When a thin (100)-oriented layer of Au6AgIn2 (approx. thickness 9 Å, Sn instead of the outermost In) is calculated with HSE06, the calculated band gap is 0.00 eV.

We ran HSE06 on a CdZn2Te3(010) slab (Imm2, no. 44) (19.7 Å thick) and found that its calculated band gap is 2.11 eV.

When a CsNa2Bi(110) slab (Fm-3m, no. 225) (5.7 Å thick) is calculated with HSE06, the calculated band gap is 0.42 eV.

We ran HISS+SOC on a free-standing 2D crystal of HfPt2S2Se4 (C2/m, no. 12) (1 monolayer) and found that its calculated band gap is 1.92 eV.

When an Y2RhSn(100) slab (P21/m, no. 11) (17.4 Å thick) is calculated with HSE06, the calculated band gap is 0.00 eV.

When a thin (110)-oriented layer of TiPd2Sn (approx. thickness 9 Å, Fe instead of the outermost Pd) is calculated with PBEsol (remark: doubtful), the calculated band gap is 0.00 eV.

When a Sr2Cu6As5(101) slab (I4/mmm, no. 139) (8.2 Å thick) is calculated with PBEsol, the calculated band gap is 0.00 eV.

When a Sc6TaO12(10-11) slab (R-3, no. 148) (11.8 Å thick) is calculated with HSE06, the calculated band gap is 0.00 eV.

When a Ca5MgS6(010) slab (C2/m, no. 12) (5.9 Å thick) is calculated with GW (G0W0@r2SCAN), the calculated band gap is 3.89 eV.

We ran TM on a BaHgAsF(100) slab (P4/nmm, no. 129) (6.7 Å thick) and found that its calculated band gap is 0.18 eV.

When Pt6Ni5Al (C2/m) is calculated with HSE12, the calculated band gap is 0.00 eV.

We ran HSE06 on In2ZrI6 (R-3) (remark: doubtful: the run may have ended in a false, metastable or unconverged electronic or spin state) and found that its calculated band gap is 1.95 eV.

We ran HSE06 on RbCaBrI2 (P21/m, no. 11) and found that its calculated band gap is 4.96 eV.

We ran LDA on the (100) surface of MnPt7Si2 (I4/mmm) (3.9 Å film) (remark: not the ground state) and found that its calculated band gap is 0.00 eV.

When BaGe7As10P2 (P-1, no. 2) is calculated with r2SCAN, the calculated band gap is 0.96 eV.

When a free-standing 2D crystal of TaMoS4 (Pmma, no. 51) (2-layer) is calculated with HISS+SOC, the calculated band gap is 0.00 eV.

We ran HSE12s on a ZrTi2Ni9(0001) slab (R-3m, no. 166) (18.7 Å thick) and found that its calculated band gap is 0.00 eV.

We ran vdW-DF3-opt2 on a La4GeP2(010) slab (Cmcm, no. 63) (13.7 Å thick) and found that its calculated band gap is 0.00 eV.

When a (001) film of Ta2Pt4Ni3 (about 8 Å thick (on the ordered crystal's own axes), with Pd for the outermost Ni) is calculated with v2-sregTM, the calculated band gap is 0.00 eV.

We ran r2SCAN on Sr2UCu2S5 (C2/m) and found that its calculated band gap is 0.72 eV.

We ran r2SCAN on a LaRuIrP2(100) slab (P4/nmm, no. 129) (6.3 Å thick) and found that its calculated band gap is 0.00 eV.

We ran HSE06 on the (100) surface of AuInTe2 (P21) (13.7 Å film) and found that its calculated band gap is 0.92 eV.

When a Co2NiAgAl4(100) slab (Cmmm, no. 65) (15.1 Å thick) is calculated with HSE06, the calculated band gap is 0.00 eV.

We ran HSE06 on SrCaAg (C2/m, no. 12) and found that its calculated band gap is 0.00 eV.

We ran HSE06 on a Ba8La(100) slab (I4/mmm, no. 139) (12.6 Å thick) and found that its calculated band gap is 0.00 eV.

We ran BEEF-vdW on a Ca6Pd2Ge(10-10) slab (P-62m, no. 189) (13.4 Å thick) and found that its calculated band gap is 0.00 eV.

When manganese thiogallate (R3m, no. 160) is calculated with rev-vdW-DF2, the calculated band gap is 0.00 eV. Measurements on MnGa2S4 (I-4) find a band gap of 3.75 eV (single crystal, along c, spectroscopic ellipsometry).

When Ag4Cu (C2/c, no. 15) is calculated with vdW-DF, the calculated band gap is 0.00 eV.

When CsHgBrCl2 (P21/m) is calculated with HSE12, the calculated band gap is 4.25 eV.

When the (010) surface of Al2O3 (P21/c) (6.0 Å film) is calculated with rSCAN, the calculated band gap is 4.49 eV. In experiments on bulk Al2O3 (R-3c), the band gap is 8.8 eV.

We ran TPSS on K2SBrCl5 (I4mm, no. 107) and found that its calculated band gap is 2.14 eV.

When the (10-10) surface of TaCo (P63/mmc) (4.3 Å film) is calculated with PBEsol+DMFT, the calculated band gap is 0.00 eV.